- hexagonal Ta6BSi2 in P-62m, #189: rSCAN calculated bandgap 0.00 eV
- TiGe2O6 in C222: HSEsol calculated bandgap 5.53 eV
- monoclinic In3AlN3As in Pm, #6: DFT-PBEsol calculated bandgap 0.00 eV
- orthorhombic ZrNbN2 in Imma, #74, -0.5% uniaxial strain along [100]: DFT-r2SCAN calculated bandgap 0.00 eV
- monoclinic Zn3P2O8 in C2/c, #15, +2.4% uniaxial strain along [010], other dimensions held: DFT-PBE calculated bandgap 3.36 eV
- Hf2TiRuN4 in Pmmm: DFT-PBE calculated bandgap 0.00 eV
- WSSe, nanosheet: DFT-HSE06 calculated bandgap 2.17 eV
- orthorhombic BaMgTe2O7 in Ama2, #40, +1.5% uniaxial strain along [100]: LAK calculated bandgap 2.92 eV
- orthorhombic Pb3HfTi2O9 in Cmmm, #65: HSEsol calculated bandgap 3.24 eV
- trigonal Ge2BiAsTe5 in P3m1, #156, on the lattice of Ge2SbAsTe5: DFT (LDA) calculated bandgap 0.25 eV
- MoTiSe3Te in P21/m, +1% uniaxial strain along [100]: DFT-PBEsol calculated bandgap 0.00 eV
- YLaSi2O7 in C2: PBE0@PBE calculated bandgap 7.51 eV
- trigonal Sn2GeTe3 in P-3m1, #164, +2.4% uniaxial strain along [1-100], other dimensions held: DFT-PBE (remark: doubtful: the gap is so narrow that the bands may be crossed or inverted) calculated bandgap 0.04 eV
- orthorhombic K2TaNbO6 in Pmm2, #25: HSE06@PBE calculated bandgap 3.65 eV; vs experimental value: KTa0.5Nb0.5O3 (alloy): band gap = 3.6 eV
- rhombohedral Li4TaCo3O8 in R-3m, #166: r²SCANh calculated bandgap 0.35 eV
- rhombohedral InGaAl2O6 in R3, #146, +2.4% biaxial strain in the (0001) plane: PBE0@PBE calculated bandgap 4.95 eV
- Ga2AlPAs2 in P3m1, -1.2% uniaxial strain along [0001]: PBE0@PBE calculated bandgap 2.21 eV
- B3 AgBr, +0.5% biaxial strain in the (001) plane: HSE06@PBE calculated bandgap 2.40 eV; vs experimental value: unstrained AgBr (Fm-3m): band gap = 2.5 eV (powder, UV-vis diffuse reflectance)
- tetragonal Sc3In2N5 in I4/mmm, #139, +0.5% biaxial strain in the (001) plane: r²SCAN+D3(BJ) calculated bandgap 0.70 eV
- Mg6SeTe5 in P3m1, +3.6% shear strain between [1-100] and [0001]: optB88-vdW calculated bandgap 2.09 eV
- orthorhombic tridymite (SiO2) in C2221, #20, -2% biaxial strain in the (001) plane: DFT-PBE calculated bandgap 5.56 eV; vs experimental value: unstrained SiO2 (phase not stated): band gap = 9.0 eV (indirect)
- La2WO6 in P212121, -1% uniaxial strain along [010]: PBE0@PBE calculated bandgap 5.88 eV
- SnCl2, sheet: LDA+U calculated bandgap 2.16 eV
- TaNbO5 in Pmm2, +3.6% shear strain between [010] and [100]: DFT (LDA) calculated bandgap 1.80 eV
- WMo3S8 in Pmm2, -2% biaxial strain in the (010) plane: DFT-PBE calculated bandgap 0.85 eV
- rhombohedral MgPbO3 in R3c, #161: DFT-HSE06 calculated bandgap 2.03 eV
- trigonal LaYS3 in P3m1, #156, +1% uniaxial strain along [11-20]: HSE06@PBE calculated bandgap 3.10 eV; vs experimental value: unstrained LaYS3 (P21/m): band gap = 2.0 eV (at an unstated temperature)
- Hf4CrN5 in I4/m: MS2 calculated bandgap 0.00 eV
- tetragonal Y2O2Te in I4/mmm, #139: GW (G₀W₀@PBE) calculated bandgap 2.08 eV
- defect chalcopyrite CdGa2Se4 in I-4, #82, +2% biaxial strain in the (110) plane, other dimensions held: HSE06@PBE calculated bandgap 2.11 eV; vs experimental value: unstrained CdGa2Se4 (I-4): band gap = 2.43 eV (single crystal, photoelectric measurements)
- Pb2SbTaO6 in Pmm2, at 1.5 GPa: DFT-PBE calculated bandgap 0.68 eV
- tetragonal GaAlSb2 in P-4m2, #115: DFT-PBE calculated bandgap 0.44 eV